Formula; Space group; Theory; Remark; Result; lab value
Cs5Ca2As2; I4/mmm, no. 139; r2SCAN+rVV10; the magnetic order is undecided; "highest magnetic moment on any atom 0.05 Bohr magnetons; μ_0M_s 0.02 T; abs((N_↑ − N_↓)/(N_↑ + N_↓)) at EF 15 %"; -
Co4BeGeB2; I4/mcm, no. 140; r2SCAN; the magnetic order is undecided; "highest magnetic moment on any atom 0.60 Bohr magnetons; μ_0M_s 0.00 T; abs((N_↑ − N_↓)/(N_↑ + N_↓)) at EF 0.00 %; energy of the lowest non-ferromagnetic order relative to the ferromagnetic state -29 meV per magnetic atom"; -
Ni7Ga2O10; P-1, no. 2; r2SCAN+U; -; "highest magnetic moment on any atom 1.68 Bohr magnetons; μ_0M_s 0.00 T; energy of the lowest non-ferromagnetic order relative to the ferromagnetic state -73.1 meV per magnetic atom"; -
CaFeTi(PO4)3; R3c, no. 161; HSE06; -; "highest magnetic moment on any atom 4.05 Bohr magnetons; μ_0M_s 0.00 T; energy of the lowest non-ferromagnetic order relative to the ferromagnetic state -14 meV per magnetic atom"; -
Mn4ZnC2; Pnma, no. 62; r2SCAN; -; "highest magnetic moment on any atom 2.77 Bohr magnetons; μ_0M_s 1.58 T; abs((N_↑ − N_↓)/(N_↑ + N_↓)) at EF 60 %; energy of the lowest non-ferromagnetic order relative to the ferromagnetic state 53 meV per magnetic atom"; -
FeNi2Cu; P4/mmm, no. 123; r2SCAN; -; "highest magnetic moment on any atom 3.19 Bohr magnetons; μ_0M_s 1.19 T; abs((N_↑ − N_↓)/(N_↑ + N_↓)) at EF 54 %; energy of the lowest non-ferromagnetic order relative to the ferromagnetic state 44 meV per magnetic atom"; -
Mg3W2O10; P-1, no. 2; r2SCAN+U; the magnetic order is undecided; "highest magnetic moment on any atom 0.40 Bohr magnetons; μ_0M_s 0.07 T; abs((N_↑ − N_↓)/(N_↑ + N_↓)) at EF 100 %; energy of the lowest non-ferromagnetic order relative to the ferromagnetic state 0.0 meV per magnetic atom"; -
Rb3YIrO6; R-3c, no. 167; r2SCAN; -; "highest magnetic moment on any atom 1.14 Bohr magnetons; μ_0M_s 0.00 T; energy of the lowest non-ferromagnetic order relative to the ferromagnetic state -13 meV per magnetic atom"; -
CaUSb2; R-3m, no. 166; r2SCAN; -; "highest magnetic moment on any atom 2.40 Bohr magnetons; μ_0M_s 0.00 T; energy of the lowest non-ferromagnetic order relative to the ferromagnetic state -10 meV per magnetic atom"; -
La23GdCu7AuO48; P1, no. 1; r2SCAN+U; the magnetic order is undecided; "highest magnetic moment on any atom 6.83 Bohr magnetons; μ_0M_s 0.07 T; energy of the lowest non-ferromagnetic order relative to the ferromagnetic state 0.0 meV per magnetic atom"; -
wurtzite manganese(II) oxide; -; r2SCAN+U; -; "highest magnetic moment on any atom 4.01 Bohr magnetons; μ_0M_s 0.00 T; energy of the lowest non-ferromagnetic order relative to the ferromagnetic state -139 meV per magnetic atom"; MnO (Fm-3m): ordered moment 4.79 μB (for Mn)
ZnMn12Al7Si11O44(AsO4); P1; r2SCAN+U; the magnetic order is undecided; "highest magnetic moment on any atom 4.35 Bohr magnetons; μ_0M_s 0.00 T; energy of the lowest non-ferromagnetic order relative to the ferromagnetic state -4 meV per magnetic atom"; -
Fe5Pt4Au; P4/nmm, no. 129; r2SCAN; the magnetic order is undecided; "highest magnetic moment on any atom 3.30 Bohr magnetons; μ_0M_s 0.00 T; abs((N_↑ − N_↓)/(N_↑ + N_↓)) at EF 0.00 %; energy of the lowest non-ferromagnetic order relative to the ferromagnetic state -2 meV per magnetic atom"; -
L21 Co2NbGa; -; r2SCAN; -; "highest magnetic moment on any atom 1.18 Bohr magnetons; μ_0M_s 0.45 T; abs((N_↑ − N_↓)/(N_↑ + N_↓)) at EF 100 %; energy of the lowest non-ferromagnetic order relative to the ferromagnetic state 122 meV per magnetic atom"; saturation moment per atom 0.3475 μB
chromium tantalate (CrTaO4); P2/c, no. 13; r2SCAN; -; "highest magnetic moment on any atom 2.42 Bohr magnetons; μ_0M_s 0.00 T; energy of the lowest non-ferromagnetic order relative to the ferromagnetic state -3 meV per magnetic atom"; -
Eu4ZrN4; C2/c, no. 15; r2SCAN; -; "highest magnetic moment on any atom 6.62 Bohr magnetons; μ_0M_s 2.09 T; abs((N_↑ − N_↓)/(N_↑ + N_↓)) at EF 95 %; energy of the lowest non-ferromagnetic order relative to the ferromagnetic state 24 meV per magnetic atom"; -
NiRuSbTe3; P2_1, no. 4; r2SCAN; -; "highest magnetic moment on any atom 0.45 Bohr magnetons; μ_0M_s 0.00 T; abs((N_↑ − N_↓)/(N_↑ + N_↓)) at EF 0.00 %; energy of the lowest non-ferromagnetic order relative to the ferromagnetic state -11 meV per magnetic atom"; -
nickel orthotitanate (Ni2TiO4); Fd-3m, no. 227; r2SCAN+U; -; "highest magnetic moment on any atom 1.69 Bohr magnetons; μ_0M_s 0.64 T; energy of the lowest non-ferromagnetic order relative to the ferromagnetic state 0.7 meV per magnetic atom"; -
Co4AlN5; I-4, no. 82; r2SCAN; -; "highest magnetic moment on any atom 1.46 Bohr magnetons; μ_0M_s 0.00 T; abs((N_↑ − N_↓)/(N_↑ + N_↓)) at EF 0.00 %; energy of the lowest non-ferromagnetic order relative to the ferromagnetic state -64 meV per magnetic atom"; -
La2MnO4; P4_2/ncm, no. 138; r2SCAN+U; -; "highest magnetic moment on any atom 4.02 Bohr magnetons; μ_0M_s 0.00 T; energy of the lowest non-ferromagnetic order relative to the ferromagnetic state -63 meV per magnetic atom"; -
Lu3TaV7SiO24; P1, no. 1; HSE06; the magnetic order is undecided; "highest magnetic moment on any atom 0.78 Bohr magnetons; μ_0M_s 0.14 T; energy of the lowest non-ferromagnetic order relative to the ferromagnetic state 0.0 meV per magnetic atom"; -
SnV6O12; R-3, no. 148; r2SCAN; the magnetic order is undecided; "highest magnetic moment on any atom 1.33 Bohr magnetons; μ_0M_s 0.61 T; abs((N_↑ − N_↓)/(N_↑ + N_↓)) at EF 100 %; energy of the lowest non-ferromagnetic order relative to the ferromagnetic state 1 meV per magnetic atom"; -
Ni3(Se2O7)(SeO4)2; C2/c; r2SCAN+U+rVV10; the magnetic order is undecided; "highest magnetic moment on any atom 1.72 Bohr magnetons; μ_0M_s 0.00 T; energy of the lowest non-ferromagnetic order relative to the ferromagnetic state -8 meV per magnetic atom"; -
Ga4Nb3O14; P-1; r2SCAN; the magnetic order is undecided; "highest magnetic moment on any atom 0.72 Bohr magnetons; μ_0M_s 0.05 T; energy of the lowest non-ferromagnetic order relative to the ferromagnetic state 0.0 meV per magnetic atom"; -